Computed values

When Zn3SiGe2C3S3 (P31m) is calculated with GGA-PBEsol, the compression modulus is 124 GPa.

When Heusler Ni₂CuSb is calculated with DFT-LDA, the density of states N(E) averaged over approximately EF ± 0.2 eV is 0.502 states/eV per atom and the average band velocity magnitude at EF is 6.257 10⁵ m/s.

We ran r2SCAN meta-GGA on a (110) slab of Li₂SiO₃ (Cmc2₁, orthorhombic) (t_film = 14.0 Å) and found that its γ_surf is 1.09 J/m^2.

When CuSiO₃ (Pmma, orthorhombic) is calculated with evGW0@r2SCAN (remark: not the ground state; doubtful), the theoretical widest gap in the density of states around EF is 5.671 eV. Measurements on CuSiO3 (dehydrated dioptase, R-3) find a band gap of 3.52 eV (powder, 300 K, UV-VIS reflectance).

When SnSi₃S₆ (R3, rhombohedral) is calculated with rev-vdW-DF2, the mean atomic volume is 21.3 Å^3/atom.

When Al8As7Sb (Pmm2) is calculated with HSE06 hybrid DFT, the theoretical widest gap in the density of states around EF is 1.635 eV and the theoretical energy gap between occupied and unoccupied states is 1.635 eV.

When ZrGe₂O₆ (P3̄1m, trigonal) is calculated with GGA-PBEsol, the C33 is 307.8 GPa, the C44 is 143.6 GPa, the Poisson's ratio (Hill) is 0.277, the vL (polycrystal) is 8.073 km/s, the polycrystalline transverse sound velocity is 4.486 km/s and the Debye temperature derived from elastic moduli is 679.9 K.

We ran GGA-PBEsol on HfTiW₂As₄ (Cm, monoclinic) and found that its density of states N(E) averaged over approximately EF ± 0.4 eV is 0.419 states/eV per atom and its mixing energy relative to TiWAs₂ and HfWAs₂ in the Pmc21 structure is 9.790 meV atom⁻¹.

When the point defect Ge_As in Ta₄C₂SbAs (P6̄m2, hexagonal) (1 of 4 replaced) is calculated with r2SCAN meta-GGA, the a-axis lattice constant is 3.346 Å, the length of lattice vector c is 12.35 Å, the doped-site bond distance d_avg, averaged over the 6 nearest neighbours is 2.656 Å and the per-atom volume change ΔV/V0 is -0.125 %.

When the neutral point defect Si_Mn (6-fold site) in YMn₄Si₂ (Cmmm, orthorhombic) (supercell of 28 atoms) is calculated with GGA-PBEsol, the density of states N(E) averaged over approximately EF ± 0.4 eV is 0.756 states/eV per atom, the spin polarisation near the Fermi level is -1.48 %, the total magnetization of the cell is 2.168 μB and the highest spin moment of any atom is 0.664 μB.

We ran GGA-PBEsol on a (010) slab of FeN₂ (Pnnm, orthorhombic) (t_film = 4.6 Å) and found that its theoretical energy band gap is 0.00 eV.

When CsNa₂Li₃Bi₂ (P3m1, trigonal) is calculated with PET-MAD-S 1.6+D3(BJ) (machine-learned potential), the polycrystalline shear modulus in the Voigt-Reuss-Hill approximation is 8.08 GPa, the isotropic Young's modulus in the Voigt–Reuss–Hill (VRH) scheme is 20.42 GPa, the C11 is 35.15 GPa, the C12 is 9.77 GPa, the C13 is 2.37 GPa and the C33 is 31.71 GPa.